DFT results

BiSb3Te6 [R3m], -0.5% uniaxial strain along [1-100] by PBE+D3(BJ) => cell volume per atom 32 Å³ per atom
Ba2AuSbSe4 [No. 47] by GGA-PBEsol => cell volume per atom 30 Å³ per atom
Sn2GeSiO8 [I-4] by SevenNet-l3i5+D3(BJ) (machine-learned potential) => cell volume per atom 10 Å³ per atom
ordered Zr0.5Ti0.5O2 [No. 65], (100)-plane biaxial strain: +0.8% by GGA-PBE => cell volume per atom 12 Å³ per atom
Pd2Si [P63/mmc], at 1.5 GPa by AM05 => cell volume per atom 14 Å³ per atom; vs experiment: Pd2Si (P-62m) at ambient pressure: volume = 13.94 Å³/atom (diffraction)
ordered FeCuIn0.5Al0.5 [No. 187], P = 5 GPa by PET-OMat-S (machine-learned potential) => cell volume per atom 13 Å³ per atom
La2ScAlO6 [No. 225] by LAK => cell volume per atom 12 Å³ per atom
rock-salt InTe, P = 4 GPa by AM05 => cell volume per atom 28 Å³ per atom; vs experiment: InTe (Fm-3m) at ambient pressure: volume = 29.22 Å³/atom (diffraction)
IrPt2NiSi4 [No. 6], (001)-plane biaxial strain: -3% by PET-OMat-S (machine-learned potential) => cell volume per atom 14 Å³ per atom
RbLaS2 [R-3m] by PBE+D3(BJ) => cell volume per atom 30 Å³ per atom; vs experiment: volume = 30.54 Å³/atom (293 K, diffraction)
BeIBr [Ima2], -2.4% biaxial strain in the (001) plane by r2SCAN+D3(BJ) => cell volume per atom 30 Å³ per atom
TiVO3 [No. 148] by GGA-PBE => cell volume per atom 10 Å³ per atom
LiAlSn2As4 [No. 82], P = 3 GPa by PBE+D3(BJ) => cell volume per atom 24 Å³ per atom
TaW6Mo [No. 166] by LAK => cell volume per atom 16 Å³ per atom
Zn2SnO4 [No. 55], (001)-plane biaxial strain: +1% by r²SCAN => cell volume per atom 12 Å³ per atom
TiReSe4 [P-6m2] by rev-vdW-DF2 => cell volume per atom 21 Å³ per atom